DFT results

Calculations on the Al₂O₃ (100) (β-gallia structure)–Be (0001) interface with r2SCAN+rVV10 yield an interlayer distance at the interface of 3.22 angstrom.
With r2SCAN+rVV10 shifted to the HSE06 gap, we obtain for CsAgZnCl₅ (space group C2/c, no. 15) a direct absorption coefficient at 589 nm of 9.9 per μm.
Calculations on Co₅Ga₃ (space group Cmmm, no. 65) with r2SCAN with spin–orbit coupling yield a magnetocrystalline anisotropy constant of 0.021 MJ/m³ and a magnetocrystalline energy of 0.0024 meV per magnetic atom.
Calculations on La₄SbAs₂ (space group Cmcm, no. 63) with r2SCAN+rVV10 yield a V/N of 32.4 Å³ per atom.
With r2SCAN with spin–orbit coupling, we obtain for Nb₆MnGa₂ (space group P-62m, no. 189) a mL(Mn) with spins along the c direction of 0.005 Bohr magnetons and a Mn orbital moment for magnetization along the a axis of 0.002 Bohr magnetons.
With r2SCAN+U, we obtain for Ti(SO₃)₂ (space group P2₁/c, no. 14) (T = 300 K) a median lifetime of the phonons responsible for heat conduction along the hardest heat-flow direction of 1.2 ps.
Calculations on Cl on O's site in Ba8In8O19 (space group Cm) (site 4b at 0.28 0.39 0.22, in the growth that favours it most) with r2SCAN with HSE06 band edges (remark: further charges may be stable) yield an energy of formation for net charge +1 with the electron chemical potential at the VBM of -0.44 eV.
Calculations on a Te-site vacancy in HgGa₄Sb₄Te (space group R3m, no. 160) with HSE06 (remark: further charges may be stable) yield an ε(2+/0) − Ev of 0.06 eV, an Ec − ε(2+/0) of 0.52 eV, an ε(0/-) − Ev of 0.43 eV, an Ec − ε(0/-) of 0.14 eV, an ε(-/2-) − Ev of 0.45 eV and an Ec − ε(-/2-) of 0.12 eV.
With DD-RSH-CAM, we obtain for Nb replacing Th in Ca₂ThSi₈O₂₀ (space group I422, no. 97) an ε(0/-) − Ev of 6.41 eV and an Ec − ε(0/-) of 2.95 eV.
Calculations on F replacing O in beta-NbON with r2SCAN with HSE06 band edges (remark: further charges may be stable) yield an ε(+/0) − Ev of 2.75 eV and an Ec − ε(+/0) of 0.02 eV.
Calculations on conduction electrons in BiRe₂O₆ (space group C2/c, no. 15) with HSE06 with spin–orbit coupling yield a Seebeck coefficient α for a doping density of 1e+21/cm³ at 600 K of -6 μV/K.
With r2SCAN with spin–orbit coupling, we obtain for CrPd2Pt5 (space group I4/mmm) an orbital moment μL of Pd with magnetisation parallel to [110] of 0.001 Bohr magnetons and a mL(Pd) with spins along the c direction of 0.004 Bohr magnetons.
With r2SCAN+rVV10 shifted to the HSE06 gap, we obtain for K4Ce3PmS8 (space group R-3m) (remark: 4f levels left out) an energy at which direct absorption first reaches 1 per micrometre of 2.96 eV, a computed absorption onset relative to the band gap of 0.06 eV, an energy at which direct absorption first reaches 10 per micrometre of 5.41 eV, a direct absorption coefficient at 589 nm of 0.00 per μm and a limiting efficiency of a 0.5-micrometre-thick solar cell based on the direct absorption spectrum of 4.5 %.
Calculations on K₃AuPb₄ (space group Pmmn, no. 59) with r²SCAN yield an Au-site Vzz of -38.2 ×10²¹ V/m², a quadrupole asymmetry parameter for gold of 0.16, a magnitude of the Au quadrupole coupling constant of 506 MHz and a highest-frequency Au NQR line of 254 MHz.
Calculations on valence-band holes in 10H-SiC (space group P3m1, no. 156) with HSE06 with spin–orbit coupling yield a Seebeck coefficient α for a doping density of 1e+18/cm³ at 600 K of 688 μV/K, a Seebeck coefficient α for a doping density of 1e+19/cm³ at 600 K of 490 μV/K, a Seebeck coefficient α for a doping density of 1e+20/cm³ at 600 K of 294 μV/K and a Seebeck coefficient α for a doping density of 1e+21/cm³ at 600 K of 118 μV/K.
With r²SCAN, we obtain for La₂Ir₄CuP₃ (space group P-4m2, no. 115) a quadrupole asymmetry parameter for lanthanum of 0.22.
Calculations on MnNiAl2 (space group P4/mmm) with r2SCAN with spin–orbit coupling yield a magnetocrystalline anisotropy constant of 0.48 MJ/m³, a magnetocrystalline energy of 0.15 meV per magnetic atom, an anisotropy field of 1.9 T, a magnetic hardness parameter √(K/(μ₀M_s²)) of 1.19 and a BH_max limit of 84 kJ/m³.
With r2SCAN with HSE06 band edges, we obtain for interstitial S in Y2OS2 (space group P21/c) (remark: further charges may be stable) an Ec − ε(0/2-) of 1.15 eV.
Calculations on a NbP (001)/Te (10-10) stack with r2SCAN+rVV10 (remark: this method failed a lab check: work of separation) yield an ideal work of separation of 1.60 J m-2.
With r2SCAN with spin–orbit coupling, we obtain for CaCu5-type YFe₅ (space group P6/mmm, no. 191) a mL(Y) with spins along the c direction of -0.009 Bohr magnetons and an Y orbital moment for magnetization along the a axis of -0.006 Bohr magnetons.
With r2SCAN+rVV10, we obtain for AuSb2 (space group Cmcm) an Au-site Vzz of 12.6 ×10²¹ V/m², a quadrupole asymmetry parameter for gold of 0.38, a magnitude of the Au quadrupole coupling constant of 167 MHz and a highest-frequency Au NQR line of 85.5 MHz.
Calculations on MgMnWO₆ (space group P4₂nm, no. 102) with r2SCAN with spin–orbit coupling yield a magnetocrystalline anisotropy constant of -0.086 MJ/m³ and a magnetocrystalline energy of -0.050 meV per magnetic atom.
Calculations on Al replacing Ti in Ti₃W(PO₄)₆ (space group R3, no. 146) (under growth conditions most conducive to the defect, on the 3a site at (0, 0, 0)) with r2SCAN with HSE06 band edges (remark: further charges may be stable) yield an energy of formation for net charge 0 with the electron chemical potential at the VBM of 1.53 eV.
Calculations on FeB-type YPt (space group Pnma) with PBE0 yield a heat of formation of -1.36 eV per atom. As measured, YPt (Pnma) has a formation enthalpy of -208 kJ/mol, or -1.078 eV/atom (powder, direct synthesis calorimetry at 1473 K).